DFT results

| crystal | space group | system | functional | remark | calculated minimum vertical band gap [eV] | measured |
|---|---|---|---|---|---|---|
| beta-Ge3N4 | P63/m | - | GGA-PBEsol | - | 1.794 | - |
| ordered Cd0.5Zn0.5S | R3m, #160 | under uniaxial strain of -2.4% in the [0001] direction, other dimensions fixed | GGA-PBEsol | - | 1.348 | - |
| CuPt-ordered Ga2PAs | R3m | - | PBE0@PBE | - | 2.475 | GaP0.5As0.5 (alloy, F-43m): smallest direct gap = 2.04 eV (polycrystal, 1e+17 carriers per cm³, 300 K, electroreflectance) |
| cinnabar HgTe | P3121 | - | GGA-PBEsol | - | 0.513 | HgTe (F-43m): band gap = 0 eV (a semimetal, at an unstated temperature) |
| AlN | F-43m | at 3 GPa | GW (G0W0@PBE) | - | 5.566 | AlN (F-43m): smallest direct gap = 5.93 eV (film, spectroscopic ellipsometry) |
| Pb2ZrSnO6 | I4/m | at 8 GPa | GLLB-SC | - | 4.298 | - |
| LiBiO3 (lithium bismuth oxide) | C2/c, #15 | - | LDA | - | 0.897 | LiBiO3 (Pccn): optical gap = 1.8 eV (diffuse reflectance) |
| wurtzite LiF | - | +2% equibiaxial strain in (11-20), other strain components zero | WC | - | 7.232 | unstrained LiF (Fm-3m): band gap = 13.6 eV (direct, at zone centre) |
| ordered AlSb0.25As0.75 | P-43m, #215 | - | LDA | - | 0.613 | - |
| MoSe2 (molybdenum selenide) | - | 2D slab | MS2 | - | 1.540 | - |
| ordered Mo0.5W0.5O3 | P4mm, #99 | under biaxial strain of +2.4% in the (110) plane | GW (G0W0@PBEsol) | doubtful: the cells may differ in a second way, such as a distortion that only some of them made, so their differences needn't come from the stated change | 1.243 | - |
| Sn2OS | P-4m2 | - | HSE06@PBE | - | 1.131 | - |
| ordered Hg0.5Mg0.5Se | P3m1, #156 | - | PBE0 | - | 1.218 | - |
| Ge2SbInTe5 | P3m1, #156 | - | HSE | - | 0.814 | - |
| Ge8SSe7 | Cm | +2.4% biaxial strain in the (001) plane | rev-vdW-DF2 | - | 0.998 | - |
| CuBiNF | P3m1, #156 | constrained to the CuInNF lattice | HSEsol | - | 1.431 | - |